First-principles data

| Formula | Space group | measured | Functional | Remark | Volume [Å³/atom] |
|---|---|---|---|---|---|
| Fe2Pd3Ni7 | Cmmm | - | EAM (force field) | - | 12 |
| Mg2SnO4 (magnesium orthostannate) | Pbam | - | hybrid DFT (HSE06) | - | 11 |
| ScAgSn | P-6m2 | ScAgSn (P-62m): volume 20.94 Å³/atom (293 K, diffraction) | DFT (PBEsol) | - | 20 |
| Na6H2ClF3 | Cm | - | DFT (r2SCAN) | - | 14 |
| tetragonal barium yttrium tantalate | - | - | DFT (r2SCAN) | - | 15 |
| PbCdZn2Se4 | I-4 | - | DFT (PBEsol) | - | 27 |
| TiVSnS6 | R3 | - | rev-vdW-DF2 | - | 20 |
| SrNiSnSi | Pm | - | DFT (r2SCAN) | - | 21 |
| Fe4As3PSe4 | P1 | - | hybrid DFT (HSE06) | - | 15 |
| Mg4La2NdAg4 | Immm | - | PET-OMat-S (machine-learned potential) | - | 25 |
| SrAlO3 | Pm-3m | - | rSCAN | - | 11 |
| L12 NbRu3 | - | - | PET-MAD-S 1.6 (machine-learned potential) | - | 15 |
| CrFe2Rh3 | Cmmm | - | DFT (PBEsol) | doubtful | 13 |
| YScAl2 | P4/mmm | - | hybrid DFT (HSE06) | - | 21 |
| TiTaSn | I4/mmm | - | PET-OMAD-S (machine-learned potential) | - | 19 |
| Au2Ag8In | C2/m | - | PET-OMat-S (machine-learned potential) | - | 18 |
| Al4AsSb3 | P3m1 | - | MACE-MPA-0 (machine-learned potential) | - | 28 |
| Cu2SiSe3 | Cmc21 | - | DFT (r2SCAN) | - | 21 |
| Rb2InBiI6 | R3 | - | MACE-MPA-0 (machine-learned potential) | - | 51 |
| AlBP2 | Pmn21 | - | DFT (r2SCAN) | - | 16 |
| CaSbSe2F | P4/nmm | - | rev-vdW-DF2 | - | 23 |
| AuCuF6 | R-3 | - | DFT (PBEsol) | - | 14 |
| MgNiSi | P4/nmm | - | DFT (PBEsol) | - | 15 |
| Ta2Nb4MoW5 | Cm | - | DFT (PBEsol) | - | 16 |
| InGa2Sc3N6 | Amm2 | - | DFT (r2SCAN) | - | 13 |
| Pt6Cu2Zn | Fmmm | - | MACE-MPA-0 (machine-learned potential) | - | 15 |
| WMoCr | P4/nmm | - | DFT (PBEsol) | - | 14 |
| MgCd2Cu | Fmmm | - | DFT (r2SCAN) | - | 18 |
| MgS (magnesium monosulfide) | Cmc21 | MgS (Fm-3m): volume 17.61 Å³/atom (diffraction) | LAK | - | 23 |
| Hf5Co4Pd | P4/mmm | - | PET-OMat-S (machine-learned potential) | - | 16 |
| Ti2Cu3 | I4/mmm | volume 13.77 Å³/atom (diffraction) | PET-OMat-S (machine-learned potential) | - | 14 |
| CsLiI2 | P4/nmm | - | MACE-MPA-0 (machine-learned potential) | - | 42 |